First-principles data

InAuAl2P4 in Pmm2 | PET-OMAD-S (machine-learned potential) (remark: without LO-TO splitting) | highest zone-center phonon frequency 427 cm⁻¹
Al2Cu2Pd2Au3 in P3m1 | SevenNet-0 (machine-learned potential) (remark: without LO-TO splitting) | highest zone-center phonon frequency 250 cm⁻¹
WTe2, sheet | PET-OMat-S (machine-learned potential) (remark: without LO-TO splitting) | highest zone-center phonon frequency 242 cm⁻¹
Hf2CSi in Pmmn | PET-MAD-S 1.6 (machine-learned potential) (remark: without LO-TO splitting) | highest zone-center phonon frequency 588 cm⁻¹
hcp platinum, +3% biaxial strain in the (0001) plane | EAM (force field) (remark: without LO-TO splitting) | highest zone-center phonon frequency 142 cm⁻¹
C15 TaV2 in Fd-3m | GGA-PBEsol (remark: without LO-TO splitting) | highest zone-center phonon frequency 372 cm⁻¹
hcp metallic silver in P63/mmc | LDA (remark: without LO-TO splitting) | highest zone-center phonon frequency 188 cm⁻¹
h-scandium(III) nitride | GGA-PBEsol (remark: without LO-TO splitting) | highest zone-center phonon frequency 503 cm⁻¹ [experimental value: ScN (Fm-3m): highest zone-centre phonon 340.7 cm⁻¹ (film, spectroscopic ellipsometry)]
BTaO4 in I41/amd | LDA (remark: without LO-TO splitting) | highest zone-center phonon frequency 1027 cm⁻¹
ordered In0.5Ga0.5Se, sheet, -1% uniaxial strain along a shortest lattice vector | GGA-PBEsol (remark: without LO-TO splitting) | highest zone-center phonon frequency 269 cm⁻¹
wurtzite carborundum, at 5 GPa | GGA-PBEsol (remark: without LO-TO splitting) | highest zone-center phonon frequency 849 cm⁻¹ [experimental value: SiC (3-layer polytype, F-43m) at ambient pressure: highest zone-centre phonon 795 cm⁻¹ (Raman)]
tantalum disulphide (TaS2), sheet | PET-OMAD-S (machine-learned potential) (remark: without LO-TO splitting) | highest zone-center phonon frequency 375 cm⁻¹
Pb3La5Cl in P63/mcm | GGA-PBEsol (remark: without LO-TO splitting) | highest zone-center phonon frequency 211 cm⁻¹
cubic Laves phase Pd2Ca, at 4 GPa | r²SCAN (remark: without LO-TO splitting) | highest zone-center phonon frequency 271 cm⁻¹
CrNb2N3 in P-6m2 | SevenNet-l3i5 (machine-learned potential) (remark: without LO-TO splitting) | highest zone-center phonon frequency 739 cm⁻¹
antifluorite dilithium sulfide | GGA-PBE (remark: without LO-TO splitting) | highest zone-center phonon frequency 379 cm⁻¹ [experimental value: highest zone-centre phonon 373 cm⁻¹ (powder, Raman spectroscopy)]
Nb2F in Fmmm | GGA-PBEsol (remark: without LO-TO splitting) | highest zone-center phonon frequency 447 cm⁻¹
Sn2Si4CGe5 in P1 | GFN1-xTB (tight binding) (remark: without LO-TO splitting) | highest zone-center phonon frequency 710 cm⁻¹
ordered SnS0.5Se0.5 in R-3m, on the lattice of Pb2SSe | PET-OMat-S (machine-learned potential) (remark: without LO-TO splitting) | highest zone-center phonon frequency 157 cm⁻¹
tin(II) oxide (SnO), sheet | PBE+D3(BJ) (remark: without LO-TO splitting) | highest zone-center phonon frequency 585 cm⁻¹
K2PtBr4 in P4/mmm, +2.4% biaxial strain in the (001) plane | r²SCAN (remark: without LO-TO splitting) | highest zone-center phonon frequency 223 cm⁻¹ [experimental value: unstrained K2PtBr4 (P4/mmm): highest zone-centre phonon 232 cm⁻¹ (powder, far-infrared transmission)]
Pb3Si in P-4m2 | SevenNet-0 (machine-learned potential) (remark: doubtful: it relaxed to a cell whose proportions differ from the given one's by over 8%; without LO-TO splitting) | highest zone-center phonon frequency 223 cm⁻¹
SnTiPbSrO6 in P4mm | SevenNet-l3i5+D3(BJ) (machine-learned potential) (remark: without LO-TO splitting) | highest zone-center phonon frequency 747 cm⁻¹
ordered Cd0.5Zn0.5O in R3m | GGA-PBE (remark: without LO-TO splitting) | highest zone-center phonon frequency 513 cm⁻¹